- BiGa2AlN4 (space group Ama2, No. 40): MACE-MPA-0 (machine-learned potential) transverse speed of sound in a polycrystal 2.706 km/s, elastic Debye temperature 381.8 K
- Co2NiSn (space group P4/mmm): HSE06 (remark: doubtful: it relaxed to a cell whose proportions differ from the given one's by over 8%) transverse speed of sound in a polycrystal 2.038 km/s, elastic Debye temperature 287.3 K
- CoCuAl (space group P3m1, No. 156): GGA-PBEsol transverse speed of sound in a polycrystal 3.071 km/s, elastic Debye temperature 443.3 K
- USbTe (space group I4/mmm, No. 139): GGA-PBEsol transverse speed of sound in a polycrystal 1.958 km/s, elastic Debye temperature 217.8 K
- MnFe3Ni12 (space group P4/mmm, No. 123): GGA-PBEsol transverse speed of sound in a polycrystal 3.514 km/s, elastic Debye temperature 529.9 K
- FeCo3 (space group P63/mmc, No. 194): GGA-PBEsol transverse speed of sound in a polycrystal 2.937 km/s, elastic Debye temperature 447.2 K
- TaV3O8 (space group R-3): r²SCAN transverse speed of sound in a polycrystal 3.791 km/s, elastic Debye temperature 597.8 K
- BaZn2Si (space group P63/mmc, No. 194): r²SCAN transverse speed of sound in a polycrystal 2.000 km/s, elastic Debye temperature 232.4 K
- Ga4SnSb2Te (space group Fmm2, No. 42), Fmm2 ordering: PET-MAD-S 1.6 (machine-learned potential) transverse speed of sound in a polycrystal 2.180 km/s, elastic Debye temperature 233.0 K
- Ru3Ni (space group Imm2): r²SCAN transverse speed of sound in a polycrystal 3.483 km/s, elastic Debye temperature 494.5 K
- CdSe (space group Fm-3m): LDA transverse speed of sound in a polycrystal 2.236 km/s, elastic Debye temperature 265.8 K [lab value: CdSe (P63mc): transverse speed of sound = 1.622 km/s (polycrystal, 295 K, ultrasonic pulse-echo), Debye temperature = 181 K]
- Pb2LaBiO6 (space group C2/m): GGA-PBEsol (remark: doubtful: two programs disagree under PBEsol) transverse speed of sound in a polycrystal 2.075 km/s, elastic Debye temperature 273.0 K